Simulation summary

Q: What does hybrid DFT (HSE06) give for strontium cobalt americium oxide (Sr3Co2AmO8) (P1, triclinic) (remark: In HSE06's run a moment on Co fell from 1.51 to 0.12 μB. In many like cases that we examined, a state that kept its moment lay lower in HSE06, so this gap may be a higher state's, and far off)?
A: The calculated band gap is 1.8 eV.

Task: estimate the GW (G₀W₀@r2SCAN) result for BaSrC2O6 (C2/c, monoclinic).
Answer: calculated band gap 8.0 eV

Q: What does r2SCAN+rVV10 give for C14H13NO (Pc, monoclinic)?
A: The calculated band gap is 2.4 eV.

Task: estimate the r2SCAN+rVV10 result for holmium ruthenium bromide (Ho4RuBr5) (P42/nnm, tetragonal) (remark: 4f levels left out).
Answer: calculated band gap 0.4 eV

Q: What does GW (G₀W₀@r2SCAN) give for yttrium zirconium oxide (Y4Zr3O12) (P1, triclinic)?
A: The calculated band gap is 6.5 eV.

Task: estimate the DFT (r2SCAN) result for FePTe (P21/c).
Answer: calculated band gap 1.0 eV

Task: estimate the hybrid DFT (HSE06) result for barium titanium nickel arsenide (BaTiNiAs2) (I-4m2, tetragonal).
Answer: calculated band gap 0.4 eV

As measured, LaWN3 (R3c) has a band gap of 1.2 eV (powder).
Q: What does hybrid DFT (HSE06) give for lanthanum tungsten nitride (Ama2, orthorhombic)?
A: The calculated band gap is 2.3 eV.

Q: What does hybrid DFT (HSE06) give for calcium bismuth fluoride (CaBi2F12) (P-1, triclinic)?
A: The calculated band gap is 5.0 eV.

Task: estimate the hybrid DFT (HSE06) result for barium europium niobium oxide (Ba2EuNbO6) (C2/c, monoclinic).
Answer: calculated band gap 3.7 eV

Task: estimate the DFT (r2SCAN) result for Pd2Ag2Au7 intermetallic (Immm, orthorhombic).
Answer: calculated band gap 0.0 eV

Task: estimate the hybrid DFT (HSE06) result for potassium erbium bis(sulfate) (P21/c, monoclinic) (remark: 4f levels left out).
Answer: calculated band gap 8.0 eV